Simulation summary

According to r2SCAN+D3(BJ), a neutral S vacancy (site 4 of 10) in Hf3ZrTaS10 (P3m1) (45-atom cell) has a mean outward relaxation of the nearest neighbours around the defect of 0.410 Å and a largest displacement magnitude among host-lattice atoms of 0.437 Å.

According to GGA-PBEsol, a zirconium substitutional on silver (ZrAg) in AgAlS2 (P3m1, trigonal) (1 in 9) (remark: doubtful: the moment doesn't fit the electron count, so bands are partly filled on this k-mesh) has a computed largest energy gap near the Fermi level of 1.296 eV and a computed occupied-unoccupied gap of 0.000 eV. Experiment gives AgAlS2 (I-42d) a band gap of 3.19 eV (the energy of the direct band-edge exciton, at 300 K, by thermoreflectance spectroscopy, on a single crystal).

According to GGA-PBEsol, neutral actinium on the sodium site (AcNa) (site 1 of 2) in KNa2AcI6 (R3, rhombohedral) (30-atom cell) has a total spin magnetic moment of the cell of 2 μ_B and a highest spin moment of any atom of 0.391 μ_B.

At the HSE level, a neutral native indium interstitial (In_i) in LaAu3In4 (P4/mmm, tetragonal) (32-atom cell, from the pure elements) (remark: doubtful: it includes the strain energy of another functional's geometry) shows a defect formation energy of 1.34 eV.

According to LDA, a neutral Al vacancy (site 5 of 8) in Al8PAs5Sb2 (Cm) (32-atom cell, from the pure elements) (remark: doubtful: it includes the strain energy of another functional's geometry) has a defect formation energy of 2.99 eV.

According to r²SCAN, neutral niobium on the tantalum site (NbTa) in TaNb7N4 (P3m1, trigonal) (48-atom cell, from the pure elements) has a defect formation energy of -0.03 eV.

According to PET-MAD-S 1.6 (machine-learned potential), Tl5In3C6 (Pm) has a volume per atom of 18.5 A^3/atom.

According to GGA-PBEsol, Li2MgCd3Sc2Te8 (C2, monoclinic) has a mean Cd–neighbor distance (4 nearest neighbors) of 2.820 Å and a mean Mg–neighbor distance (4 nearest neighbors) of 2.793 Å.

According to PET-OMat-S (machine-learned potential), Sn8Ge4Pb3Si (Pm, monoclinic) has a formation energy from the elements of 0.14 eV per atom.

At the EAM (force field) level, W2Al5 (P4/mbm, tetragonal) shows a lowest optical phonon frequency at Γ (imaginary shown as negative) of 37.17 1/cm.

At the GGA-PBEsol level, a neutral missing silver atom (VAg) in MgAg3Ga3 (R-3, rhombohedral) (28-atom cell, from the pure elements) shows a defect formation energy of 0.50 eV.

At the HSE level, Ba3Pt7Pd2 (C2/m, monoclinic) shows a mean density of states in a window of roughly ±0.4 eV centred on EF of 0.395 states/eV per atom.